With GGA-PBEsol, we obtain for Hg3 Mg1 Se3 Te1 [Pmm2, No. 25] a cell volume per atom of 29.5 Å^3/atom.

Calculations on Cs1 Hg2 Rb1 S4 Tl2 [P2, No. 3] with optB88-vdW yield a cell volume per atom of 34.4 Å^3/atom.

With PET-OMAD-S (machine-learned potential), we obtain for Ge1 Si3 [P-4m2, No. 115] (+0.75% (001) biaxial strain) a cell volume per atom of 20.8 Å^3/atom.

Calculations on HfTi3Mo2Pt2 [I4mm] (-1.2% biaxial strain in the (110) plane) with PET-OMat-S (machine-learned potential) yield a cell volume per atom of 16.2 Å^3/atom.

Calculations on Nb10 Pb1 Sn1 [C2/m, No. 12] ([100] axis strained uniaxially by -2.25%) with GGA-PBEsol yield a cell volume per atom of 18.1 Å^3/atom.

Calculations on KAuO2 (potassium aurate(III)) [Cmcm, No. 63] with PBEsol+D3(BJ) (remark: doubtful: it relaxed to a cell whose proportions differ from the given one's by over 8%) yield a cell volume per atom of 17.5 Å^3/atom. When KAuO2 (Pmmm) is measured, the volume is 15.75 Å³/atom (diffraction).

With GGA-PBEsol, we obtain for cubic potassium zinc trifluoride (under 20 GPa) a cell volume per atom of 11.2 Å^3/atom. In experiments on KZnF3 (Pm-3m) at ambient pressure, the volume is 13.29 Å³/atom (diffraction).

Calculations on Mg1 O6 Pt2 Zn1 [R3, No. 146] with MACE-MPA-0 (machine-learned potential) yield a cell volume per atom of 10.9 Å^3/atom.

Calculations on Ca3 Eu1 Zn2 [P4mm, No. 99] with HSE yield a cell volume per atom of 32.2 Å^3/atom.

Calculations on Cl3F [Cmc21] (at 2 GPa) with HSE06+D3 yield a cell volume per atom of 22.5 Å^3/atom.

Calculations on Ca2CuO3 [Immm] with BEEF-vdW yield a cell volume per atom of 13.1 Å^3/atom. In experiments on it, the volume is 12.56 Å³/atom (diffraction).

Calculations on Cd1 Cs2 Mg1 Se6 Y2 [Amm2, No. 38] with r²SCAN yield a cell volume per atom of 32.0 Å^3/atom.

Calculations on Ta2CSe2 [R-3m] with HSE06+D3(BJ) yield a cell volume per atom of 16.2 Å^3/atom.

Calculations on O3 Ti1 [Cmcm, No. 63] with r²SCAN+D3(BJ) yield a cell volume per atom of 10.2 Å^3/atom.

With HSE06+D3, we obtain for H3 Li1 S2 [C2/m, No. 12] a cell volume per atom of 16.4 Å^3/atom.

With optB88-vdW, we obtain for Pt1 Se1 Te1 [P-3m1, No. 164] a cell volume per atom of 24.1 Å^3/atom.

With r²SCAN, we obtain for In3 Pd2 [P-3m1, No. 164] ([11-20] axis strained uniaxially by +2%) a cell volume per atom of 20.1 Å^3/atom.

Calculations on CuAl2 (copper dialuminide) [P2/m, No. 10] with PET-MAD-S 1.6 (machine-learned potential) yield a cell volume per atom of 14.1 Å^3/atom. When CuAl2 (I4/mcm) is measured, the volume is 14.96 Å³/atom (diffraction).

Calculations on Ca1 Cd4 Se6 Sr1 [C2, No. 5] with r²SCAN yield a cell volume per atom of 24.8 Å^3/atom.

Calculations on Se (elemental selenium) [Cmme, No. 67] with BEEF-vdW yield a cell volume per atom of 35.9 Å^3/atom. In the lab, Se (P21/c) shows a volume of 29.81 Å³/atom (299 K, diffraction).

With rVV10, we obtain for CuC2N3 (copper(I) dicyanamide) [Cmcm, No. 63] (-1% (001) biaxial strain) a cell volume per atom of 13.2 Å^3/atom.

With GGA-PBEsol, we obtain for Cd1 In1 La1 Sr1 [F-43m, No. 216] a cell volume per atom of 30.4 Å^3/atom.

Calculations on Ni2 Ti1 [Fd-3m, No. 227] ([001] axis strained uniaxially by +0.8%) with LDA yield a cell volume per atom of 11.7 Å^3/atom.

With LDA, we obtain for Ir4 Pb5 Sn3 [P-43m, No. 215] a cell volume per atom of 22.7 Å^3/atom.

With WC, we obtain for Be2 Cd2 S3 Se1 [Pm, No. 6] a cell volume per atom of 19.6 Å^3/atom.

Calculations on Fe5Ni [P4/mmm] (-1.5% uniaxial strain along [001]) with GGA-PBEsol (remark: not the ground state) yield a cell volume per atom of 10.9 Å^3/atom.

With PET-OMat-S (machine-learned potential), we obtain for Al1 Au1 Sr2 [R3m, No. 160] a cell volume per atom of 35.7 Å^3/atom.

Calculations on Mg2CdZnO4 [P3m1] with PET-OMat-S (machine-learned potential) yield a cell volume per atom of 13.4 Å^3/atom.

Calculations on Ag1 Cl5 F1 Sn1 Tl1 [P1, No. 1] with optB88-vdW yield a cell volume per atom of 27.0 Å^3/atom.

Calculations on Ge1 Si5 [I-4m2, No. 119] with GGA-PBEsol yield a cell volume per atom of 20.4 Å^3/atom.

With SG4, we obtain for Ag4 In1 [I4/m, No. 87] a cell volume per atom of 17.5 Å^3/atom.

With r²SCAN, we obtain for Cd1 Hg1 Se1 Te1 [R3m, No. 160] a cell volume per atom of 32.3 Å^3/atom.